{"formula": "NiCuIn4", "sg": "P4/mmm", "xc": "r²SCAN", "volume per atom [Å³/atom]": 20.1}
{"formula": "FrRbAg2Te2", "sg": "P-3m1", "xc": "HSE06", "volume per atom [Å³/atom]": 37.3}
{"formula": "AlB2N3", "sg": "Imm2", "xc": "r²SCAN", "volume per atom [Å³/atom]": 7.3}
{"formula": "Sc3TiN4", "sg": "Cmmm", "xc": "HSE06", "volume per atom [Å³/atom]": 10.7}
{"formula": "TiTa2Mo3", "sg": "P4/mmm", "xc": "optB86b-vdW", "volume per atom [Å³/atom]": 16.3}
{"formula": "CaLaInSn", "sg": "F-43m", "xc": "HSE06", "volume per atom [Å³/atom]": 29.7}
{"formula": "Cu2InBTeSe3", "sg": "P1", "xc": "HSE06", "volume per atom [Å³/atom]": 22.1}
{"formula": "ZnHgSe2", "sg": "P3m1", "xc": "PBEsol", "volume per atom [Å³/atom]": 25.5}
{"formula": "Sn3S2Se4", "sg": "P3m1", "case": "+0.5% uniaxial strain along [0001]", "xc": "rVV10", "volume per atom [Å³/atom]": 26.0}
{"formula": "Bi2As2STe5", "sg": "R3m", "xc": "rVV10", "volume per atom [Å³/atom]": 31.0}
{"formula": "NaBaAgSnTe4", "sg": "I-4", "xc": "rev-vdW-DF2", "volume per atom [Å³/atom]": 35.7}
{"formula": "Ga2BiSbS4", "sg": "P2", "xc": "PBEsol", "volume per atom [Å³/atom]": 21.8}
{"formula": "MgPb3Sn2Te6", "sg": "P3m1", "xc": "HSE06", "volume per atom [Å³/atom]": 32.3}
{"formula": "Ta4AlW5", "sg": "P4/mmm", "xc": "TPSS", "volume per atom [Å³/atom]": 16.4}
{"formula": "InAlSb2", "sg": "P-4m2", "case": "-0.8% biaxial strain in the (001) plane", "xc": "LAK", "volume per atom [Å³/atom]": 33.7}
{"formula": "Zn2SnSiAs4", "sg": "I-42m", "case": "at 0.5 GPa", "xc": "r²SCAN", "volume per atom [Å³/atom]": 23.1}
{"formula": "Ti2Sn", "sg": "P63/mmc", "xc": "PBEsol", "volume per atom [Å³/atom]": 17.7, "experimental value": "volume = 17.81 Å³/atom (diffraction)"}
{"formula": "Li3Sc3Ag3Al2Ga", "sg": "Imm2", "xc": "r²SCAN", "volume per atom [Å³/atom]": 16.7}
{"formula": "AgPdO2", "sg": "Pmmm", "xc": "PBEsol", "volume per atom [Å³/atom]": 13.4}
{"formula": "Sr4H5F3", "sg": "P-43m", "xc": "LDA", "volume per atom [Å³/atom]": 15.4}
{"formula": "ZrNbAs", "sg": "I4/mmm", "xc": "PET-OMat-S (machine-learned potential)", "volume per atom [Å³/atom]": 18.6}
{"formula": "Zn4Se3Te", "sg": "P3m1", "xc": "PBEsol", "volume per atom [Å³/atom]": 23.7}
{"formula": "anti-NiAs-type rhodium monoboride", "xc": "PBEsol", "volume per atom [Å³/atom]": 10.0}
{"formula": "Ca2Rh3As", "sg": "R-3m", "xc": "r2SCAN+rVV10", "volume per atom [Å³/atom]": 17.3}
{"formula": "Y2RuMg", "sg": "P4/mmm", "xc": "MACE-MPA-0 (machine-learned potential)", "volume per atom [Å³/atom]": 24.1}
{"formula": "Ti2NbGe2Si4", "sg": "C222", "xc": "r²SCAN", "volume per atom [Å³/atom]": 14.8}
{"formula": "α-silver gallium oxide", "sg": "R-3m", "case": "at 10 GPa", "xc": "r²SCAN", "volume per atom [Å³/atom]": 11.4, "experimental value": "AgGaO2 (Pna21) at ambient pressure: volume = 13.59 Å³/atom (293 K, diffraction)"}
{"formula": "InSn", "sg": "P4/mmm", "case": "+2% uniaxial strain along [100]", "xc": "PBEsol", "remark": "doubtful: the k-mesh, or the interpolation on it, may be too coarse", "volume per atom [Å³/atom]": 26.3}
{"formula": "BeZn3Te4", "sg": "I-42m", "xc": "r²SCAN", "volume per atom [Å³/atom]": 27.0}
{"formula": "Na2HfCl4Br2", "sg": "I4/m", "xc": "r²SCAN", "volume per atom [Å³/atom]": 29.1}
{"formula": "HfZr3B4", "sg": "Cm", "xc": "PET-OMAD-S (machine-learned potential)", "volume per atom [Å³/atom]": 13.0}
{"formula": "CoSi", "sg": "Pnma", "case": "+1% uniaxial strain along [010]", "xc": "OFR2", "volume per atom [Å³/atom]": 11.4}